Within PBE, LiNi2P2 (I4/mmm) is found to have an atomic volume of 13.1 Å^3/atom. As measured, LiNi2P2 (I4/mmm) has a volume of 13.04 Å³/atom (diffraction). Within r2SCAN, β-molybdenum diboride (R-3m, rhombohedral) is found to have a magnetization M of 0.00 μB/atom. Within VASP (PBE), a 20 µm thick 2H-BP layer with a doping concentration of 4 × 10¹⁵ cm⁻³ is found to have a reverse breakdown voltage of 505 V, a critical breakdown field of 0.900 MV/cm, a field for an electron ionization rate of 10⁴ cm⁻¹ of 1.13 MV/cm and an electron drift velocity at the onset of breakdown of 1.04 10⁷ cm/s. Within r2SCAN, trigonal caesium nitrite (P3121, trigonal) is found to have a calculated density of 3.66 g/cc, a decomposition energy (negative if stable) of 13 meV atom⁻¹ and an E_coh of 3.77 eV/atom. Experimentally, CsNO2 (cubic, Pm-3m) has a density of 3.5 g/cm³. Within r2SCAN, Cu: the Cu(111) surface with 2 C and 3 O added, structure 0f4217 is found to have a ΔE vs. initial structure of -0.81 eV. Within r²SCAN+rVV10, orthorhombic BrLaO2Pb (Cmcm, orthorhombic) is found to have a calculated density of 7.29 g/cc, a decomposition energy (negative if stable) of 12 meV atom⁻¹ and an E_coh of 5.40 eV/atom. Within RPBE adsorption energies and vibrations in a desorption rate by detailed balance, Pt3Sn/Pt(111) at −1% strain, 150 °C is found to have a T_des of 282 K. orthorhombic AlK2NaP2 (Ibam, orthorhombic) was studied in HSE06, where its theoretical minimum direct energy gap equals 2.64 eV. A (100)-oriented surface of monoclinic F8PdSn (C2/m, monoclinic) was studied in HSE06, with the vacuum from r²SCAN+rVV10, where its HSE06 depth of the valence band maximum below the vacuum level equals 11.11 eV and its EA (HSE06) equals 8.43 eV. rocksalt silver(I) bromide (Fm-3m, cubic) was studied in HSE06, where its theoretical Eg equals 2.03 eV. Measurements on it find a band gap of 2.5 eV (powder, UV-vis diffuse reflectance). Within the study of a defect (r²SCAN, against HSE06's band edges), an interstitial H atom (H_i) in tetragonal magnesium gallium sulfide (I-4, tetragonal) is found to have a defect formation enthalpy at mid-gap EF under the growth conditions most favourable to the defect of 1.32 eV. monoclinic Br6K3Sc (C2, monoclinic) was studied in r²SCAN+rVV10, where its atomic volume equals 36.8 Å^3/atom. cubic NaRuY2 (Fm-3m, cubic) was studied in r²SCAN+rVV10, where its E_f equals 0.04 eV/atom. tetragonal BiCl2O2Y (P4/nmm, tetragonal) was studied in HSE06, where its theoretical minimum direct energy gap equals 4.62 eV. Within r²SCAN+rVV10, trigonal CdO3Pb2 (P-3, trigonal) is found to have a magnetization M of 0.00 μB/atom. Within PBE, a (001)-oriented surface of tetragonal Pt2Re (I4/mmm, tetragonal) is found to have a vacuum work function of 5.01 eV.